Computed values

[r2SCAN with the coupling to phonons] hexagonal Tc6RuRh (P-6m2, hexagonal): electronic heat capacity coefficient γ_el (r2SCAN functional) = 28.95 mJ/(mol K²)
[HSE06] monoclinic rubidium thiocyanate (Cm, monoclinic): calculated smallest direct gap = 5.36 eV
[r2SCAN+rVV10] CsPb3LaTe5 (R3m): E_form = -0.97 eV/atom
[PBE] KSrTa2O6 (P4/mmm): E_form = -2.80 eV/atom
[r2SCAN+rVV10] Li2CaIn (Fm-3m): mass per unit volume = 3.21 g/cm3, ΔE vs. competing phases = -8 meV atom⁻¹, cohesive energy of the solid = 2.37 eV/atom, density of states at the Fermi energy = 0.65 per eV per atom
[r2SCAN+rVV10] tetragonal Gd2SnS4 (I-42d, tetragonal): magnetization M = 0.00 μ_B/atom
[HSE06] perovskite caesium calcium fluoride: high-frequency relative permittivity = 2.19, lowest optical phonon frequency = 86 cm⁻¹, highest phonon frequency = 435 cm⁻¹
[HSE06] monoclinic Zn3Be2Te5 (C2, monoclinic): calculated smallest direct gap = 3.02 eV, mass per unit volume = 5.42 g/cm3, ΔE vs. competing phases = 12 meV atom⁻¹ [expt.: Zn3Be2Te5 (alloy, F-43m): smallest direct gap 2.97 eV (film, doped, 295 K, optical absorption edge)]
[PBE] cubic CaYAu2 (Fm-3m, cubic), wavelength: 633, thickness: 10: chroma = 11, solar absorptance of a flat surface = 36 %, daylight transmittance at a film thickness of 10 nm = 53 %, width of the photon-energy range with indefinite permittivity = 0.00 eV, reflectivity difference ΔR between polarisations at λ = 633 nm = 0 points
[r2SCAN+rVV10] trigonal CsHgBr3 (P3_121, trigonal): magnetization M = 0.00 μ_B/atom
[r2SCAN+rVV10] α-germanium(II) telluride: mass per unit volume = 6.10 g/cm3 [expt.: density 6.2 g/cm³ (rhombohedral, low-temperature, experimental density)]
[r2SCAN] tetragonal Na2PbHgTe4 (I-42m, tetragonal): magnetization M = 0.00 μ_B/atom